DFT results

Within DFT-PBEsol, L10 CoPt (space group P4/mmm) (-1% [001] uniaxial strain) is found to have a softest optical mode frequency at q = 0 (negative if unstable) of 166.6 cm^-1.

WMo2S2Se4 (space group Cm) was studied in r2SCAN+D3(BJ), where its lattice constant a equals 15.92 angstrom, its b lattice parameter equals 3.261 angstrom, its unit-cell edge length c equals 7.428 angstrom, its ρ_calc equals 7.093 g/cm^3, its mean nearest-neighbor separation equals 2.465 angstrom and its ∠(a, c) of the conventional cell equals 113.4 degrees.

C2 In2 Mo1 Zr3 (space group P3m1) was studied in DFT-r2SCAN, where its ρph(300 K) in the ab plane equals 32.49 μΩ cm, its phonon-limited electrical resistivity ρc at 300 K equals 187.6 μΩ cm and its electron MFP at 300 K equals 9.500 nm.

Mg2 S1 Se4 Zn3 (space group R3m) was studied in DFT-PBEsol, where its bulk modulus K equals 59 GPa.

Within DFT-HSE06, As2 Ga3 P1 (space group I-4m2) (under biaxial strain of +1.2% in the (001) plane) is found to have a calculated energy band gap of 1.6 eV.

VW2S4 (space group C2/m) was studied in MACE-MPA-0 (machine-learned potential), where its bulk modulus K equals 106 GPa.

Within HISS+SOC, Be2PbZnTe4 (space group P3m1) is found to have a calculated min. direct gap of 1.377 eV.

Within PBEsol+D3(BJ)-ATM, Ag1 Cs1 Mg1 Te2 (space group I-4m2) (-1.5% [100] uniaxial strain) is found to have a softest optical mode frequency at q = 0 (negative if unstable) of 52.51 cm^-1, a mean clamped-ion dielectric constant of 6.693 and a static refractive index n(0) averaged over directions of 2.587.

Within DFT (LDA), ZnAl2B6 (space group P6/mmm) (on the lattice of MgAl2B6) is found to have a mean density of states in a window of roughly ±0.2 eV centred on EF of 0.105 states/eV per atom.

RbAuSeS (space group Pmc21) was studied in r2SCAN+rVV10 (remark: doubtful), where its hole effective mass (harmonic mean over directions) equals 4.101 m₀.

Nb2 O5 (space group C2/m) (+3% [001] uniaxial strain) was studied in DFT-r2SCAN, where its softest optical mode frequency at q = 0 (negative if unstable) equals 86.71 cm^-1, its mean clamped-ion dielectric constant equals 3.917 and its static refractive index n(0) averaged over directions equals 1.979. Measurements on unstrained Nb2 O5 (B, C2/c) find a refractive index of 2.64 (at 632.8 nm).

Al1 In1 Se3 (space group C2/m) was studied in DFT (LDA) (remark: doubtful: it includes the strain energy of another functional's geometry), where its ΔEf equals -0.6 eV/atom.

F2 N2 Zn1 (space group C2/m) was studied in DFT (LDA), where its softest optical mode frequency at q = 0 (negative if unstable) equals 74.64 cm^-1.

Within DFT-PBEsol, Hf1 N2 Zn1 (space group P3m1) is found to have a calculated energy band gap of 2.2 eV.

Within MACE-MPA-0 (machine-learned potential), Si1 Zn2 (space group R-3m) is found to have a softest optical mode frequency at q = 0 (negative if unstable) of -40.92 cm^-1.

Within DFT-HSE06, La2 Li1 O6 Ru1 (space group C2/m) (remark: not the ground state) is found to have a largest single-site spin moment (m_max) of 1.819 Bohr magnetons. Experiment gives La2 Li1 O6 Ru1 (P21/c) an ordered moment of 2.2 μB (for Ru, give or take 0.2, by neutron diffraction).